Simulation summary

face-centered tetragonal indium metal (uniaxial strain ∥ [001]: +2%) was studied in hybrid DFT (HSE06), where its theoretical bandgap equals 0.0 eV. As measured, unstrained In (I4/mmm) has a band gap of 0 eV (a metal, no gap). Co7Ni2 (space group Immm) (+1% isotropic strain within the (100) plane) was studied in SevenNet-0 (machine-learned potential), where its volume per atom equals 11 Å³ per atom. B4CoNi7 (space group Amm2) was studied in PBEsol+DMFT, where its max. long-lived d moment (PM state) equals 0.363 μB, its highest instantaneous on-site magnetic moment of the d electrons equals 1.458 μB and its quasiparticle mass enhancement factor m*/m_b equals 1.465. Ti2Br5Cl (space group Amm2) (on the lattice of Zr2Br5Cl) was studied in optB86b-vdW, where its net magnetic moment μ equals 0.1 μ_B/atom. TiNb4Mo (space group F-43m) (on the lattice of TiV4Mo) was studied in hybrid DFT (HSE06), where its bulk modulus equals 409 GPa. Within HISS, AgK5O2Se (space group P4/mmm) is found to have a Debye temperature from elastic wave velocities of 231.1 K. AlNb2 (space group I4/mmm) was studied in HISS, where its density of states within about 0.2 eV of the Fermi energy equals 0.689 states/eV per atom and its average v_F equals 4.071 10⁵ m/s. Within WC, CrMo2N4Ru (space group P3m1) (P3m1 configuration, 4% heteroatomic pairs) (remark: doubtful: it includes the strain energy of another functional's geometry) is found to have a formation energy of -0.5 eV/atom. Cd4OS3 (space group Pmn21) (+3% uniaxial strain along [100]) was studied in DFT (r2SCAN), where its harmonic mean of the directional hole effective masses equals 0.413 m₀, its E(ε) − E(0) equals 2.934 meV per atom and its tension-positive uniaxial stress equals 1.391 GPa. Within SCAN, Ti4TaAl5 (space group P4/mmm) is found to have a volume per atom of 16 Å³ per atom. Within hybrid DFT (HSE06), Al4GaN2P3 (space group R3m) is found to have a theoretical bandgap of 0.5 eV. Within DFT (PBEsol), Cu7Sn3 (space group C2/m) (uniaxial strain ∥ [001]: -1.5%) (remark: doubtful: the k-mesh, or the interpolation on it, may be too coarse) is found to have an E(ε) − E(0) of 0.743 meV per atom and a tension-positive uniaxial stress of -1.351 GPa.